Calculated properties

| Compound | Space group | Case | measured | Theory | Remark | Result |
|---|---|---|---|---|---|---|
| Sc2Ga2SiO8 | C2/m | neutral Ga-on-Sc antisite, 39-atom cell | - | PBEsol | - | average outward displacement of the defect's nearest neighbors -0.106 Å; largest atomic shift in the host crystal 0.201 Å |
| CsRb3Au4 | P4/mmm | Cd-on-Au substitution, 25% Cd | - | LDA | - | calculated HOMO-LUMO gap 0.000 eV |
| TaTiB4 | P6/mmm | neutral Ta vacancy, 24-atom cell, from the pure elements | - | r²SCAN | doubtful: it includes the strain energy of another functional's geometry | defect formation enthalpy ΔHf 2.3 eV |
| MoSeTe | P-3m1 | - | - | rev-vdW-DF2 | - | unit-cell parameter a 3.418 Å; cell length c 13.56 Å; theoretical density 7.324 g cm⁻³; average nearest-neighbour interatomic distance 2.610 Å; mean layer spacing 6.778 Å |
| Si4Ge3C | P-43m | - | - | PBEsol | - | mean atomic volume 18 Å^3/atom |
| ScInAlGaO6 | Cm | - | - | PBEsol | - | mean atomic volume 12 Å^3/atom |
| MgSiO3 | C2/m | - | MgSiO3 (phase not stated): formation enthalpy = -370.2 kcal/mol (298 K) | MACE-MPA-0+D3(BJ) (machine-learned potential) | - | formation energy from the elements -2.8 eV atom⁻¹ |
| MgCaO2 | R-3m | (10-10) surface, 5.5 Å film | - | HSE06@PBE | - | ionization energy 5.8 eV |
| tetragonal FeTe | - | 2D sheet, 2 layers | - | rev-vdW-DF2 | - | average DOS within approximately ±0.2 eV of the Fermi level 0.674 states/eV per atom; spin polarisation in the vicinity of the Fermi level 11.10 %; maximum spin magnetic moment on a single atom 1.992 μB |
| Hf2Te3S3 | Pm | 2D sheet, 3 layers | - | r2SCAN+rVV10 | - | average DOS within approximately ±0.2 eV of the Fermi level 0.149 states/eV per atom |
| Y2ScInN4 (010) surface | Cm | 5.1 Å film | - | PET-MAD-S 1.6 (machine-learned potential) | - | surface energy 2.5 J/m² |
| MnS | R-3m | Sb-on-Mn substitution, 1 in 14 | - | PBEsol | - | unit-cell parameter a 3.595 Å; cell length c 8.778 Å; average bond length at the dopant site (6 nearest neighbors) 2.661 Å; lattice volume change on a per-atom basis 2.175 % |
| Sr2CN2Cl2 (100) surface | C2/m | 14.3 Å film | - | HSE06@PBE | - | CBM depth below vacuum 1.0 eV |
| InAu2Bi | P-6m2 | (11-20) surface, 8.8 Å film | - | PBEsol | doubtful | average DOS within approximately ±0.2 eV of the Fermi level 0.514 states/eV per atom |
| MgZnO2 (010) surface | Pmc2_1 | 11.4 Å film | MgZnO2 (alloy, P63mc): band gap = 4.5 eV (film) | HSE06@PBE | - | calculated Eg (direct) 3.787 eV |
| MgI2 | - | 2D sheet | - | revTPSS | - | CBM depth below vacuum 2.7 eV |
| AgCu5Sn2 | Pmm2 | In-on-Ag substitution, 1 in 4 | - | PBEsol | doubtful | substitution energy E_sub 0.4 eV |
| Sn4SSe2Te | Pm | - | - | RPBE | - | calculated Eg (direct) 0.873 eV |
| HfNb2VC4 | R3m | - | - | PBE | - | unit-cell parameter a 3.152 Å; cell length c 30.71 Å |
| LaAs3O9 | C222_1 | neutral O vacancy (site 5 of 5), 26-atom cell | - | HSE06@PBE | - | calculated widest band gap in the vicinity of the Fermi level 4.552 eV; calculated HOMO-LUMO gap 4.552 eV |
| K2Zn6O7 | P42/mnm | (100) surface, 10.8 Å film | - | PBEsol | - | surface energy 0.7 J/m² |
| SnPS3 | R-3 | 2D sheet, 2 layers | - | r2SCAN+rVV10 | - | ionization energy 5.9 eV |
| HCdOCl | P6_3mc | neutral native Cd interstitial, 32-atom cell | - | PBEsol | - | calculated widest band gap in the vicinity of the Fermi level 1.068 eV; calculated HOMO-LUMO gap 0.737 eV |
| pyrite-type ZnSe2 (110) surface | - | 9.0 Å film | - | HSE06 | - | calculated band gap 1.8 eV |